First-principles data

The (010) surface of PdNiGe2 (space group P21/m) (5.2 Å film) was studied in PBEsol, where its surface energy equals 1.43 J m-2.
alpha-titanium(112̄0) surface (space group P6₃/mmc) (7.3 Å slab) was studied in LDA (remark: doubtful: it includes the strain energy of another functional's geometry), where its surface energy equals 2.20 J m-2. Measurements on Ti (P63/mmc) find a mean surface energy of 1.7 J/m².
Within MS2, elemental silicon-I is found to have a volume per atom of 20.1 Å^3/atom. As measured, Si (Fd-3m) has a volume of 20.02 Å³/atom (298 K, diffraction).
The (11-20) surface of YbTlSSe (space group R3m) (6.3 Å film) was studied in PET-OMat-S (machine-learned potential), where its surface energy equals 0.62 J m-2.
HfTiSi₄ (space group Amm2) was studied in PBE, where its formation energy equals -0.55 eV per atom.
Within PBEsol, CoNiB(010) surface (space group Ima2) (7.4 Å slab) is found to have a vacuum work function of 4.42 eV.
Within PBEsol, Co₂GeSi(001) surface (space group P2₁) (9.1 Å slab) (remark: doubtful: it includes the strain energy of another functional's geometry) is found to have a surface energy of 2.23 J m-2.
Within PBEsol, zinc-blende aluminum monophosphide (space group F4̄3m) (remark: doubtful) is found to have a bulk elastic modulus of 87 GPa. Experimentally, it has a bulk modulus of 95 GPa.
Ge3Sn2SiN8 (space group C2) was studied in LDA, where its formation energy equals -0.48 eV per atom.
A tin-for-hafnium substitution in Hf₂CN (space group R3̄m) (doped with 12.5% tin) was studied in LDA, where its electronic DOS in a window of about ±0.4 eV centered on the Fermi energy equals 0.285 states/eV per atom.
VBC (space group P-6m2) was studied in PBE (remark: doubtful: it includes the strain energy of another functional's geometry), where its formation energy equals -0.15 eV per atom.
Within LDA, Hf₂AuAl₃ (space group R3̄m) is found to have a unit-cell edge length a of 5.242 Å and a cell length c of 12.59 Å.
PtPdCu₂ (space group C2/m) was studied in PBE, where its electronic DOS in a window of about ±0.2 eV centered on the Fermi energy equals 0.480 states/eV per atom, its average band velocity magnitude at EF equals 5.967 10⁵ m/s, its polycrystalline shear modulus in the Voigt-Reuss-Hill approximation equals 64.83 GPa, its E_Hill equals 172.9 GPa, its Poisson's ratio (Voigt–Reuss–Hill average) equals 0.333 and its longitudinal wave velocity of the polycrystalline aggregate equals 4.510 km/s.
A neutral vacancy on the indium sublattice (site 3 of 6) in In₈TeSeS₆ (space group Cm) (32-atom supercell, referenced to the pure elements) was studied in LDA (remark: doubtful: it includes the strain energy of another functional's geometry), where its defect formation enthalpy ΔHf equals 3.42 eV.
A neutral vacancy on the indium sublattice (6-fold site) in Ni₂In₃ (space group P3̄m1) (30-site supercell, μ_Ni at the Ni-rich limit) was studied in PBEsol (remark: doubtful), where its defect formation enthalpy ΔHf equals 1.68 eV.
Within r²SCAN, a bismuth-for-niobium substitution (next to 2 S and 4 Se) in NbSSe (space group Pm) (doped with 8.33% bismuth) is found to have an electronic DOS in a window of about ±0.4 eV centered on the Fermi energy of 0.473 states/eV per atom.
A neutral As-on-S antisite (site 2 of 3) in a sheet of As4S3Se3 (30-atom cell) was studied in PBE (remark: doubtful), where its vacuum work function equals 5.08 eV.
A sheet of W2S3Te (space group Pmc21) (2 layers) was studied in r2SCAN+D3(BJ) (remark: doubtful), where its valence band maximum below the vacuum level equals 4.02 eV.
Within PBEsol, hafnium(IV) oxide(001) surface (space group Pbca) (15.2 Å slab) is found to have a valence band maximum below the vacuum level of 7.28 eV.
theta-Al₂Cu(100) surface (8.9 Å slab) was studied in PW91, where its electronic DOS in a window of about ±0.2 eV centered on the Fermi energy equals 0.405 states/eV per atom.
WC-type molybdenum mononitride(112̄0) surface (8.6 Å slab) was studied in PBE, where its vacuum work function equals 4.33 eV. Measurements on MoN (phase not stated) find a work function of 5.33 eV (capacitor top electrode material).
A neutral vacancy on the arsenic sublattice in Ga₃PAsSb (space group P3m1) (24-atom supercell) was studied in PBEsol, where its average outward breathing displacement of the defect's nearest neighbours equals -0.504 Å and its maximum atomic displacement in the host lattice equals 1.726 Å.
Li₂SnN₂(101̄1) surface (space group P3̄m1) (7.6 Å slab) was studied in PBE0@PBE, where its calculated energy band gap equals 2.64 eV.
Within MACE-MPA-0 (machine-learned potential), AlGaAs₂ (space group Cm) is found to have a volume per atom of 23.6 Å^3/atom.